Simulation summary

Task: estimate the DFT (PBE) result for Hf3Sn3N8 (P-6) (on the lattice of Ge3Sn3N8).
Answer: ⟨d<sub>NN</sub>⟩ 1.990 Å and avg. NN distance at the Hf site (4 neighbors) 2.002 Å

Q: What does mBJ give for GaAlBN<sub>3</sub> (P3m1) (remark: doubtful)?
A: The m<sub>e</sub>* is 0.45 m₀.

Q: What does DFT (PBE) give for NbFeGa (Pnma)?
A: The lattice parameter along the a axis is 6.625 Å, the unit-cell parameter b is 3.491 Å and the c is 7.725 Å.

Task: estimate the DFT (PBE) result for Ga<sub>3</sub>Sb<sub>2</sub>PAs<sub>4</sub> (R3m).
Answer: formation energy -0.04 eV atom⁻¹

Task: estimate the DFT (PBEsol) result for ZrSiGe<sub>2</sub> (R3m) (remark: doubtful: it includes the strain energy of another functional's geometry).
Answer: formation energy 0.28 eV atom⁻¹

Task: estimate the GW (G0W0 from PBE) result for TiFeTe (F-43m).
Answer: calculated smallest valence-to-conduction band gap at the same k-point 1.532 eV

Task: estimate the TPSS result for Y<sub>4</sub>As<sub>2</sub>Se<sub>3</sub> (P-6m2) (remark: doubtful: it includes the strain energy of another functional's geometry).
Answer: formation energy -1.52 eV atom⁻¹

Q: What does DFT-LDA give for ZrTi<sub>2</sub>VSi<sub>4</sub> (Pmm2) (at 16 GPa)?
A: The V/N is 13.0 Å³/atom.

Task: estimate the r2SCAN meta-GGA result for Y<sub>2</sub>BiO<sub>2</sub> (I4/mmm).
Answer: lowest Γ-point phonon frequency excluding acoustic modes (imaginary reported as negative) 58.61 cm-1

Q: What does DFT (PBEsol) give for ordered TiSi<sub>0.5</sub>Ge<sub>0.5</sub>N<sub>2</sub>O (P1) (+1% biaxial strain in the (001) plane)?
A: The lattice parameter along the a axis is 5.216 Å, the unit-cell parameter b is 5.724 Å, the c is 5.653 Å, the volumetric mass density is 3.159 g/cm³, the ⟨d<sub>NN</sub>⟩ is 1.759 Å and the shortest Si–X distance (X in the first shell) is 1.651 Å.

Task: estimate the SevenNet-l3i5 (machine-learned potential) result for GaAl5N6 (P31m).
Answer: formation energy -1.30 eV atom⁻¹

Q: What does DFT (PBEsol) give for KInS<sub>2</sub> (R-3m) (on the lattice of KLuS2)?
A: The orientationally averaged effective hole mass (harmonic average) is 0.679 m₀.

Task: estimate the RPBE result for RuPt<sub>2</sub>Ni<sub>3</sub>Si<sub>3</sub> (Amm2).
Answer: DOS within ~0.2 eV of E<sub>F</sub> 0.459 states/eV per atom

Task: estimate the DFT (PBEsol) result for CuInPI (I2<sub>1</sub>2<sub>1</sub>2<sub>1</sub>).
Answer: formation energy -0.18 eV atom⁻¹

Task: estimate the DFT (PBEsol) result for cubic yttrium oxide (Ia-3) (-3% biaxial strain in the (001) plane, other dimensions held).
Answer: E<sub>strained</sub> − E<sub>unstrained</sub> 29.86 meV per atom and average in-plane stress (tensile positive) -11.35 GPa

Q: What does DFT (PBEsol) give for GeSi<sub>2</sub>N<sub>4</sub> (P2<sub>1</sub>/m) (-2% biaxial strain in the (001) plane)?
A: The calculated E<sub>gap</sub> is 3.69 eV.

Task: estimate the DFT (PBE) result for a 2D sheet of Hf<sub>2</sub>SnS<sub>3</sub>Se<sub>3</sub>.
Answer: m<sub>e</sub>* 0.38 m₀

Task: estimate the DFT (PBEsol) result for Ca<sub>2</sub>BiTaO<sub>6</sub> (I4/m).
Answer: m<sub>e</sub>* 0.65 m₀

Q: What does MACE-MPA-0 (machine-learned potential) give for ordered NaTa<sub>0.5</sub>Nb<sub>0.5</sub>O<sub>3</sub> (Fm-3m) (+2% uniaxial strain along [110])?
A: The E<sub>strained</sub> − E<sub>unstrained</sub> is 3.426 meV per atom and the uniaxial tensile stress (negative in compression) is 4.327 GPa.

Task: estimate the DFT (PBEsol) result for PdNi<sub>3</sub>Ge<sub>4</sub> (Pm).
Answer: lattice parameter along the a axis 5.425 Å, unit-cell parameter b 3.473 Å, c 5.872 Å, volumetric mass density 8.600 g/cm³, ⟨d<sub>NN</sub>⟩ 2.363 Å and β (conventional cell) 90.24 degrees

Task: estimate the DFT (PBEsol) result for cadmium fluoride (P4<sub>2</sub>/mnm) (+1.2% biaxial strain in the (001) plane).
Answer: lattice parameter along the a axis 5.182 Å, c 3.475 Å, volumetric mass density 5.354 g/cm³, ⟨d<sub>NN</sub>⟩ 2.242 Å, shortest Cd–X distance (X in the first shell) 2.242 Å and largest Cd–ligand distance in the first coordination shell 2.245 Å
Experimentally, unstrained CdF2 (fluorite, Fm-3m) has a density of 6.34 g/cm³ (single crystal, 297.65 K).

Task: estimate the DFT (PBEsol) result for W<sub>2</sub>MoSi<sub>6</sub> (C222) (+0.5% biaxial strain in the (100) plane).
Answer: V/N 13.4 Å³/atom

Q: What does CHGNet 0.3.0 (machine-learned potential) give for ZrN (P63/mmc) (-1.5% biaxial strain in the (0001) plane, other dimensions held)?
A: The lowest Γ-point phonon frequency excluding acoustic modes (imaginary reported as negative) is 111.6 cm-1.

Q: What does DFT (PBEsol) give for SiO2 (P6222) (-1% biaxial strain in the (0001) plane)?
A: The calculated smallest valence-to-conduction band gap at the same k-point is 5.705 eV.
As measured, unstrained SiO2 (P42/mnm) has an optical gap of 8.75 eV (single crystal, 290 K, optical absorption threshold).

Task: estimate the PET-OMat-S+D3(BJ) (machine-learned potential) result for Sc3GaAl2N6 (Amm2) (+1.2% biaxial strain in the (100) plane).
Answer: V/N 12.0 Å³/atom

Q: What does r2SCAN meta-GGA give for Li<sub>2</sub>Ni<sub>3</sub>TeO<sub>8</sub> (R-3m)?
A: The max. atomic spin moment m<sub>s</sub> is 1.210 μ_B.

Q: What does DFT (PBEsol) give for SnSb<sub>2</sub>Se<sub>2</sub>Te<sub>2</sub> (R-3m) (-1.6% biaxial strain in the (0001) plane)?
A: The V/N is 27.4 Å³/atom.

Q: What does DFT (PBE) give for double perovskite BaLaMn<sub>2</sub>O<sub>6</sub> (spins ferromagnetic)?
A: The lattice parameter along the a axis is 3.942 Å, the c is 7.868 Å, the volumetric mass density is 6.548 g/cm³ and the ⟨d<sub>NN</sub>⟩ is 2.120 Å.

Q: What does DFT (PBEsol) give for SrHfTa2O8 (Cm) (+1.5% biaxial strain in the (001) plane, other dimensions held) (remark: doubtful)?
A: The orientationally averaged effective hole mass (harmonic average) is 2.857 m₀.

Task: estimate the PET-OMat-S (machine-learned potential) result for MnFePt<sub>2</sub> (Pmmm).
Answer: V/N 13.0 Å³/atom

Q: What does DFT (PBEsol) give for ordered Sc<sub>0.75</sub>In<sub>0.25</sub>N (P4/mmm)?
A: The formation energy is -1.50 eV atom⁻¹.

Task: estimate the DFT (PBEsol) result for La<sub>4</sub>TiCAs<sub>4</sub> (P-6m2) (at 4 GPa).
Answer: ΔV/V -6.633 %